Measurements on Cu2ZnSnSe4 (tetragonal (kesterite or stannite), I-4) at ambient pressure find a band gap of 0.93 eV (300 K, spectroscopic ellipsometry). Within HISS+SOC, kesterite-type Cu<sub>2</sub>ZnSnSe<sub>4</sub> (4.5 GPa) is found to have a computed smallest direct gap of 1.239 eV.
K<sub>2</sub>Li<sub>2</sub>ZrTe<sub>4</sub> in C222, #21 was studied in rev-vdW-DF2, where its volume equals 34.1 Å³ per atom.
Within r²SCAN, InGa4P4Sb in R3m is found to have a volume of 22.8 Å³ per atom.
CsI<sub>2</sub> in C2/m, #12 (ε<sub>biax</sub> = +2% in the (100) plane, all other strains zero) was studied in PET-OMAD-S (machine-learned potential), where its energy relative to the unstrained cell equals 2.307 meV/atom and its mean in-plane stress, positive in tension equals 0.329 GPa.